DFT results

Experimentally, unstrained Ru (P63/mmc) has a volume of 13.57 Å³/atom (diffraction). CHGNet 0.3.0 (machine-learned potential) predicts that hcp ruthenium (+0.8% equibiaxial strain in (0001)) has a volume of 14 Å^3/atom.